First-principles data

PBE0@PBE predicts that an ultrathin sheet of ordered MoSe1.5Te0.5 (remark: doubtful) has an electron affinity of 3.43 eV.

DFT (PBEsol) gives Cs3BrI2 (space group I4/mmm) ((001) biaxial strain, ε = -0.75%) an energy relative to the unstrained cell of 0.583 meV/atom and a mean in-plane stress, positive in tension of -0.222 GPa.

SevenNet-0 (machine-learned potential) predicts that ordered TaAs0.5P0.5 (space group P-6m2) ([11-20] axis strained uniaxially by +3%) has an energy relative to the unstrained cell of 6.513 meV/atom and a uniaxial stress, positive in tension of 4.153 GPa.

PET-OMat-S+D3(BJ) (machine-learned potential) predicts that chalcopyrite LiAlTe2 (at the lattice parameters of LiGaTe2) (remark: without LO-TO splitting) has a top optical phonon of 355 cm-1.

DFT (LDA) predicts that B1 NaF ([110] axis strained uniaxially by +1%) has an energy relative to the unstrained cell of 0.295 meV/atom and a uniaxial stress, positive in tension of 0.830 GPa.

DFT (PBEsol) gives Ga2PAs (space group P-4m2) an energy of formation of -0.34 eV/atom.

PET-OMat-S (machine-learned potential) predicts that the calcium titanium cobalt oxide Ca2TiCoO6 (space group P4/mmm) has an elastic constant C44 of 91.00 GPa, a Poisson's ratio (Hill average) of 0.260, a longitudinal speed of sound in a polycrystal of 7.963 km/s, a transverse speed of sound in a polycrystal of 4.535 km/s and an elastic Debye temperature of 673.6 K.

SevenNet-0 (machine-learned potential) gives intermetallic Pt2NiCu9 (space group P4/mmm) ((110) biaxial strain, ε = -1%) an energy relative to the unstrained cell of 1.850 meV/atom and a mean in-plane stress, positive in tension of -2.390 GPa.

DFT (PBEsol) predicts that an ultrathin sheet of HfSnS2Se2 (uniaxial ε = +1% along the shortest lattice translation) (remark: doubtful) has a work function of 5.88 eV.

DFT (PBE) predicts that Ruddlesden-Popper Sr3Fe2O6 ((110) biaxial strain, ε = +1.2%) has a net moment of 0.79 μB/atom.

WC gives PbGe2C3 (space group P3m1) a mean electron mass of 0.11 m_e.

DFT (PBEsol) gives ScIn3Al2N6 (space group Cm) (+1.2% shear strain between [100] and [010]) an energy relative to the unstrained cell of 0.351 meV/atom and a shear stress of 0.699 GPa.

DFT (PBE) gives the niobium nitride NbN (space group Fm-3m) a density of states within about 0.2 eV of the Fermi level of 0.504 states/eV per atom and a mean Fermi velocity of 8.103 10⁵ m/s.

DFT (PBE) predicts that the barium tin oxide BaSnO3 (space group I4/m) (at the lattice parameters of BaTiO3) has a computed band gap of 1.72 eV. Experiment gives unstrained BaSnO3 (cubic perovskite, Pm-3m) a band gap of 2.99 eV (single crystal, 300 K, optical absorption).

PBEsol+D3 predicts that an ultrathin sheet of Sb2S3 has a lowest optical phonon at the zone centre (negative if imaginary) of 58.40 cm⁻¹.

WC predicts that ordered In0.75Ga0.25Se (space group Cmmm) ([001] axis strained uniaxially by +3%) has a density of states within about 0.2 eV of the Fermi level of 0.385 states/eV per atom.